Simulation summary

* In3AlAs2Sb2 (space group Cm), Ge substituting for Sb (site 1 of 4), 1 in 8: DFT-r2SCAN computed gap between filled and empty levels 0.000 eV
* (100) Mn<sub>3</sub>Al<sub>2</sub>B<sub>2</sub> surface (space group Cmmm, no. 65), 5.7 Å film: mTASK (remark: doubtful: the cells may differ in a second way, such as a distortion that only some of them made, so their differences needn't come from the stated change) work function 3.71 eV
* NiAl<sub>5</sub> (space group I4/mcm, no. 140), neutral antisite Al on the Ni sublattice, 48-atom cell, Ni-rich: DFT (LDA) (remark: doubtful: it includes the strain energy of another functional's geometry) formation energy 2.77 eV
* PdAuAg, (100)-oriented slab, about 9 Å thick (on the ordered crystal's own axes): DFT-HSE06 work function 4.82 eV
* Ba2Au5Ga, (100) film, about 10 Å thick (on the ordered crystal's own axes), with Zn for the outermost Au: DFT-PBEsol density of states within about 0.2 eV of the Fermi level 0.549 states/eV per atom
* (100) Mg<sub>2</sub>InBi surface (space group Pmmn, no. 59), 8.0 Å film: DFT-HSE06 (remark: doubtful: the k-mesh, or the interpolation on it, may be too coarse) work function 3.61 eV
* Zr4Se3Te5 (space group Pm), sheet, 2 layers: r2SCAN+D3(BJ) cleavage energy 0.37 J/m2
* Ti6O (space group Cmmm), (010) surface, 4.1 Å film: DFT-PBEsol density of states within about 0.2 eV of the Fermi level 1.713 states/eV per atom
* Nb<sub>3</sub>Ru<sub>5</sub>B<sub>2</sub> (space group P4/mbm, no. 127), neutral Nb monovacancy (8-fold site), 40-atom cell: DFT-PBEsol density of states within about 0.4 eV of the Fermi level 0.461 states/eV per atom
* Ga<sub>5</sub>AlN<sub>6</sub> (space group Pm, no. 6), neutral Ga monovacancy (site 1 of 5), 24-atom cell, from the pure elements: DFT-r2SCAN formation energy 7.19 eV
* Ni<sub>3</sub>In (space group Pm-3m, no. 221), vanadium-for-In substitution, 1 in 8: DFT-PBEsol density of states within about 0.4 eV of the Fermi level 1.088 states/eV per atom, spin polarisation near the Fermi level -17.98 %, net spin moment of the cell 3.502 μB, largest spin moment on one atom 0.175 μB
* MoSSe (space group Pmmn), sheet, 4 layers: HSE06+D3 computed band gap 1.56 eV [observed: MoSSe (P3m1): optical gap 1.78 eV (film, 1 layer, 0 K, photoluminescence of the neutral exciton)]